{"formula": "Zr3WN4", "sg": "#221", "xc": "LAK", "calculated energy gap [eV]": 0.00}
{"formula": "V2WCN2", "sg": "#156", "xc": "DFT-r2SCAN", "minimum optical phonon frequency ω_min at the Γ point (imaginary modes negative) [cm^-1]": 183.9}
{"formula": "fluorite cadmium(II) fluoride", "case": "lattice parameters set to CaF2 values", "xc": "DFT (LDA)", "minimum optical phonon frequency ω_min at the Γ point (imaginary modes negative) [cm^-1]": 243.8}
{"formula": "Cu3Sb", "sg": "Fm-3m", "xc": "PBE+SOC", "density of states N(E) averaged over approximately EF ± 0.2 eV [states/eV per atom]": 0.270, "Fermi-surface average of vF [10⁵ m/s]": 6.416}
{"formula": "2H-carborundum", "sg": "#186", "case": "(10-10) biaxial strain, ε = +3%", "xc": "Tersoff (force field)", "strain energy Es [meV atom⁻¹]": 29.91, "average in-plane stress (tensile positive) [GPa]": 14.69}
{"formula": "GaAl2N3", "sg": "#119", "xc": "PET-MAD-S 1.6 (machine-learned potential)", "mean atomic volume [Å3/atom]": 10.8}
{"formula": "L12 yttrium trialuminide", "xc": "DFT-r2SCAN", "remark": "doubtful", "density of states N(E) averaged over approximately EF ± 0.2 eV [states/eV per atom]": 0.279}
{"formula": "ordered Si0.5Ge0.5", "sg": "#187", "case": "(0001) biaxial strain, ε = +2.4%", "xc": "MACE-MPA-0 (machine-learned potential)", "strain energy Es [meV atom⁻¹]": 13.29, "average in-plane stress (tensile positive) [GPa]": 3.857}
{"formula": "rocksalt magnesium telluride", "xc": "DFT-PBE", "remark": "without LO-TO splitting", "ω_max(Γ) [cm^-1]": 139, "expt.": "MgTe (phase not stated): zone-centre TO phonon = 235 cm⁻¹ (300 K, Raman spectroscopy)"}
{"formula": "half-Heusler MgNiSb", "xc": "DFT-PBEsol", "incompressibility [GPa]": 93}
{"formula": "ScYAl2N4", "sg": "#99", "xc": "SevenNet-l3i5+D3(BJ) (machine-learned potential)", "remark": "without LO-TO splitting", "ω_max(Γ) [cm^-1]": 829}
{"formula": "potassium tantalum oxide", "sg": "#221", "case": "-3.6% biaxial strain parallel to (001), zero out-of-plane strain", "xc": "DFT-r2SCAN", "mean nearest-neighbor separation [Å]": 2.100, "distance from potassium to the closest atom in its first coordination shell [Å]": 2.724, "maximum first-shell bond length around potassium [Å]": 2.775}
{"formula": "Mg2SiO4", "sg": "Fd-3m", "case": "-1.6% biaxial strain in the (001) plane", "xc": "rigid-ion Morse (force field)", "mean atomic volume [Å3/atom]": 9.5, "expt.": "unstrained Mg2SiO4 (Fd-3m): volume = 9.36 Å³/atom (diffraction)"}
{"formula": "Nb2C", "sg": "P-3m1", "xc": "DFT-PBEsol", "unit-cell parameter a [Å]": 3.110, "c-axis lattice parameter [Å]": 4.947, "ρ_calc [g/cm^3]": 7.927, "mean nearest-neighbor separation [Å]": 2.180, "expt.": "a = 3.128, c = 4.974 Å (Mo2C type, pseudohexagonal), density = 7.86 g/cm³ (Mo2C type, pycnometer)"}
{"formula": "hexagonal diamond Si", "sg": "P63/mmc", "xc": "PET-OMAD-S (machine-learned potential)", "mean atomic volume [Å3/atom]": 20.0, "expt.": "Si (Fd-3m): volume = 20.02 Å³/atom (diffraction)"}
{"formula": "AgAl3", "sg": "#123", "xc": "DFT-PBEsol", "mean atomic volume [Å3/atom]": 16.3}
{"formula": "SnCu2", "sg": "#139", "xc": "DFT-PBEsol", "incompressibility [GPa]": 112}
{"formula": "wurtzite ZnO", "sg": "P63mc", "case": "+2.4% biaxial strain in the (0001) plane", "xc": "GLLB-SC", "hole effective mass (harmonic mean over directions) [m_e]": 0.646, "expt.": "unstrained ZnO (wurtzite, P63mc): hole mass = 0.59 m_e"}
{"formula": "LiHgP", "sg": "#216", "xc": "DFT-PBEsol", "formation energy from the elements [eV atom⁻¹]": -0.33}
{"formula": "In", "sg": "I4/mmm", "xc": "DFT-r2SCAN", "mean atomic volume [Å3/atom]": 26.3, "expt.": "volume = 25.49 Å³/atom (diffraction)"}
{"formula": "CaGaC", "sg": "P4/nmm", "xc": "DFT-r2SCAN", "ρ_calc [g/cm^3]": 3.842, "mean nearest-neighbor separation [Å]": 2.125, "unit-cell parameter a [Å]": 3.644, "c-axis lattice parameter [Å]": 7.930, "mean distance between the C site and its first-shell neighbors [Å]": 1.895}
{"formula": "zinc-blende ZnS", "sg": "F-43m", "case": "at 4.5 GPa", "xc": "GW (G0W0@PBE)", "calculated minimum direct band gap [eV]": 3.611, "expt.": "ZnS (sphalerite, F-43m) at ambient pressure: band gap = 3.6 eV (at Γ)"}
{"formula": "NiZn3", "sg": "P4/mmm", "case": "on the lattice of NiCu3", "xc": "DFT-r2SCAN", "density of states N(E) averaged over approximately EF ± 0.2 eV [states/eV per atom]": 0.371, "intraband plasma frequency ωp (isotropic average) [eV]": 7.970, "ωp (basal plane) [eV]": 7.576, "c-axis unscreened plasma energy [eV]": 8.705, "direction-averaged resistivity scaling figure of merit (ρ0λ) [10⁻¹⁶ Ω m²]": 7.318, "ρλ perpendicular to the c-axis [10⁻¹⁶ Ω m²]": 8.011}
{"formula": "YTaO4", "sg": "I-4m2", "xc": "DFT-PBE", "calculated energy gap [eV]": 2.66, "expt.": "YTaO4 (phase not stated): optical gap = 5.2 eV (luminescence excitation spectrum)"}